First-principles data

LAK gives HfTiGe2 (Pmma) ((001) plane strained biaxially by +1.5%, remaining dimensions unchanged) a calculated band gap of 0.0 eV.
HSE06 predicts that Ge4S7Se (P3m1) ((0001) in-plane biaxial strain of +1%) (remark: doubtful: the step to a band edge, which was taken from another method's bands, may not hold here) has a calculated band gap of 0.6 eV.
r2SCANh predicts that cadmium sulfide (CdS) (P63mc) (in the CdSe lattice) has a calculated band gap of 1.8 eV. When unstrained CdS (P63mc) is measured, the band gap is 2.5 eV.
PBEsol gives MoGe2 (Pnma) (+3% biaxial strain in the (001) plane) a calculated band gap of 0.0 eV. Experimentally, unstrained MoGe2 (phase not stated) has a band gap of 0 eV (metallic, no gap).
LDA gives cubic barium fluoride (Fm-3m) (uniaxial [111] strain of +0.8%) a calculated band gap of 6.3 eV. When unstrained BaF2 (Fm-3m) is measured, the band gap is 10.5 eV.
HSE06@PBE predicts that lanthanum fluoride (LaF3) (P-3m1) (at 12 gigapascals) (remark: doubtful) has a calculated band gap of 9.2 eV. Measurements on LaF3 (P-3c1) at ambient pressure find an optical gap of 10.1 eV (295 K, synchrotron VUV absorption edge).
HSE06 gives BaTi2SnO6 (Fm-3m) a calculated band gap of 2.5 eV.
PBE predicts that Au2PbPSb (Amm2) ((001) in-plane biaxial strain of +3%) has a calculated band gap of 0.0 eV.
PBEsol predicts that HfZr2N3 (I4/mmm) ((100) plane strained biaxially by +2%, remaining dimensions unchanged) has a calculated band gap of 0.0 eV.
LDA gives WMo (Cmmm) (-1.5% biaxial strain in the (001) plane) a calculated band gap of 0.0 eV.
TPSS gives Ti4CdSnC2 (P-6m2) a calculated band gap of 0.0 eV.
revPBE gives Sr2SnTiO6 (Pmm2) (in the Ba2SnTiO6 lattice) a calculated band gap of 1.4 eV.
LDA predicts that lithium zinc nitride (LiZnN) (P4/nmm) has a calculated band gap of 1.1 eV. Experiment gives LiZnN (F-43m) a band gap of 1.98 eV (photoacoustic spectroscopy).
PBE predicts that LuPdIn (P-62m) ((0001) in-plane biaxial strain of -1%) has a calculated band gap of 0.0 eV.
HSE06@PBE predicts that K3ZnH5 (I4/mcm) has a calculated band gap of 4.8 eV.
HSE06@PBE predicts that Bi3PO7 (P-1) has a calculated band gap of 3.4 eV.